Q: What does r2SCAN meta-GGA give for MnAl<sub>3</sub> (P4<sub>2</sub>/mnm)?
A: The net magnetic moment is 0.25 μB per atom.

Q: What does rSCAN give for β-MoB (Cmcm)?
A: The theoretical band gap is 0.00 eV.
In experiments on it, the band gap is 0 eV (β, metallic, no gap).

Q: What does DFT (PBEsol) give for AuCd<sub>2</sub>InS<sub>4</sub> (I-42m)?
A: The bulk modulus is 66 GPa.

Task: estimate the DFT (PBEsol) result for In<sub>2</sub>MnZnF<sub>6</sub> (Fm-3m) (uniaxially strained by -3% along [110]).
Answer: density 5.396 g/cm³, mean distance to the nearest neighbour 2.212 Å, shortest distance from Zn to its first shell of neighbours 2.035 Å, longest distance from Zn to its first shell of neighbours 2.069 Å and mean transverse strain 1.151 %

Q: What does DFT-LDA give for RbMgBiCl<sub>6</sub> (P312) (1.5 GPa)?
A: The volume is 26.9 Å³ per atom.

Q: What does HSE06 hybrid DFT give for Ba<sub>4</sub>SiGe<sub>3</sub> (Cm) (uniaxially strained by -0.8% along [010])?
A: The volume is 32.5 Å³ per atom.

Q: What does r2SCAN meta-GGA give for Ti<sub>3</sub>CrAl<sub>2</sub>C<sub>2</sub> (P3m1)?
A: The volume is 13.1 Å³ per atom.

Q: What does DFT-LDA give for platinum(III) bromide (PtBr<sub>3</sub>) (P321)?
A: The volume is 23.3 Å³ per atom.
Experiment gives PtBr3 (R-3) a volume of 27.06 Å³/atom (diffraction).

Task: estimate the DFT-LDA result for Ca2Al2O5 (Immm) (remark: doubtful).
Answer: hole mass (harmonic mean over directions) 1.502 m_e

Q: What does SG4 give for Pt<sub>2</sub>Ni<sub>2</sub>AgRu<sub>3</sub> (Pmm2)?
A: The density of states within about 0.4 eV of the Fermi level is 1.240 states/eV per atom.

Q: What does B3PW91 give for beta-indium(II) selenide (applied [1-100]–[11-20] shear of +1.2%)?
A: The theoretical smallest direct gap is 1.578 eV.
In experiments on unstrained InSe (P63/mmc), the band gap is 1.34 eV (single crystal, 17 K, optical absorption edge).

Task: estimate the r2SCAN meta-GGA result for AgGaSe2 (P42/m) (on the lattice of AuGaSe2).
Answer: median energy of the optical transitions 5.809 eV

Task: estimate the PET-OMat-S (machine-learned potential) result for PdIr<sub>6</sub>Sn<sub>4</sub> (P3m1).
Answer: formation energy 0.02 eV per atom

Q: What does r2SCAN meta-GGA give for Li<sub>4</sub>Ga<sub>2</sub>Al<sub>2</sub>Se<sub>3</sub>S<sub>5</sub> (P1)?
A: The hole mass (harmonic mean over directions) is 0.692 m_e.

Q: What does HSE06 hybrid DFT give for Co<sub>4</sub>AgSn<sub>5</sub> (P4/mmm)?
A: The theoretical band gap is 0.00 eV.

Task: estimate the WC result for Y<sub>4</sub>GeBiSe<sub>2</sub> (Imma) (1 GPa).
Answer: density of states within about 0.4 eV of the Fermi level 0.284 states/eV per atom

Task: estimate the HSE06 hybrid DFT result for CuHg<sub>2</sub>GaS<sub>4</sub> (I-42m).
Answer: theoretical band gap 1.14 eV

Task: estimate the evGW0@r2SCAN result for BaCaAg<sub>2</sub>As<sub>2</sub> (P-3m1) (uniaxially strained by +0.75% along [11-20]).
Answer: theoretical band gap 0.30 eV

Q: What does evGW@r2SCAN give for magnesium boronitride (Mg<sub>3</sub>BN<sub>3</sub>) (P4/mmm) (under biaxial strain of +1.5% in the (100) plane, other dimensions fixed)?
A: The theoretical smallest direct gap is 2.309 eV.

Q: What does PET-MAD-S 1.6 (machine-learned potential) give for trilithium tantalate (Li<sub>3</sub>TaO<sub>4</sub>) (Pmn2<sub>1</sub>) (7.5 GPa)?
A: The volume is 9.7 Å³ per atom.
As measured, Li3TaO4 (C2/c) at ambient pressure has a volume of 9.43 Å³/atom (293 K, diffraction).

Task: estimate the r2SCAN meta-GGA result for TiNbV2N4 (P4/mmm) (+2% biaxial strain in the (110) plane, other dimensions held).
Answer: mean distance to the nearest neighbour 2.113 Å, shortest distance from Ti to its first shell of neighbours 2.115 Å and longest distance from Ti to its first shell of neighbours 2.160 Å

Q: What does PBEsol+DMFT give for Cs<sub>2</sub>MoF<sub>5</sub> (P4/mmm)?
A: The largest lasting moment of a d shell in the paramagnet is 2.856 μB and the largest instantaneous moment of a d shell is 2.951 μB.

Task: estimate the PET-OMat-S (machine-learned potential) result for ZrV<sub>2</sub>N (P4/nmm).
Answer: shear modulus (Hill average) 75.02 GPa, Young's modulus (Hill average) 199.1 GPa, elastic constant C11 313.7 GPa, elastic constant C12 152.4 GPa, elastic constant C13 121.9 GPa and elastic constant C33 307.2 GPa

Task: estimate the rev-vdW-DF2 result for RuCoCuAl (P4mm) (+6.75% shear strain between [001] and [110]).
Answer: net magnetic moment 0.37 μB per atom

Task: estimate the DFT-LDA result for Hf<sub>2</sub>ReCo<sub>3</sub> (P6<sub>3</sub>/mmc).
Answer: volume 13.5 Å³ per atom

Q: What does DFT (PBEsol) give for AgBiTe2 (R-3m) (started as R-3m)?
A: The formation energy is -0.13 eV per atom.

Task: estimate the r2SCAN meta-GGA result for In4B2Sb3As3 (P-4m2).
Answer: theoretical band gap 0.00 eV

Q: What does HSE03 give for KV<sub>2</sub>S<sub>2</sub>O (P4/mmm) (ε<sub>biax</sub> = -0.8% in the (001) plane)?
A: The largest spin moment on one atom is 1.716 μB.

Q: What does optB88-vdW give for Ag9Cu (C2/m)?
A: The theoretical band gap is 0.00 eV.

Q: What does HSE06 hybrid DFT give for Ta4TiC5 (R-3m)?
A: The theoretical band gap is 0.00 eV.

Q: What does HSE06 hybrid DFT give for BaCa3O4 (Cmmm) (at 3 GPa)?
A: The theoretical smallest direct gap is 4.321 eV.

Q: What does r2SCAN meta-GGA give for AgInPb<sub>5</sub> (P4/mmm)?
A: The theoretical band gap is 0.00 eV.